Calculated properties

NiPt (Amm2, No. 38) (+1% uniaxial strain along [001]) was studied in MS2, where its density of states within about 0.2 eV of the Fermi energy equals 0.596 states/eV per atom, its degree of spin polarisation around EF equals -39.81 % and its largest local magnetic moment (spin contribution) equals 1.116 μB. In experiments on unstrained Ni0.5Pt0.5 (alloy, Fm-3m), the ordered moment is 0.28 μB (for Ni, magnetic diffuse neutron scattering).
Within HISS, Ti4CoNiAl5 (Pm, No. 6) (-2% biaxial strain in the (010) plane) is found to have a volume of 14.6 Å³/atom.
Ta2WGe2 (P4/mbm) was studied in DFT-r2SCAN, where its mass per unit volume equals 14.30 g/cc, its mean nearest-neighbor separation equals 2.595 Å, its lattice parameter a equals 6.685 Å, its cell length c equals 3.591 Å and its average of the 6 shortest interatomic distances from the Ta site equals 2.668 Å.
In2B2Al3As7 (R3m, No. 160) (-1% biaxial strain in the (0001) plane) was studied in DFT (LDA), where its volume equals 20.8 Å³/atom.
Lu3As2Se (P-3m1) was studied in MS-B86bl (remark: doubtful: the cell isn't fully relaxed), where its enthalpy of formation equals -1.55 eV per atom.
Within PBEsol+D3, CsKZn2Sb2 (P-3m1, No. 164) is found to have a hole eff. mass (directional harmonic avg.) of 0.097 m_e.
Ag7Sn (Fmmm, No. 69) was studied in DFT-HSE06, where its enthalpy of formation equals -0.01 eV per atom.
Within PET-OMat-S (machine-learned potential), Cd2AuZn3 (R-3m, No. 166) (remark: without LO-TO splitting) is found to have a highest-frequency Γ mode without LO–TO splitting of 248 cm-1.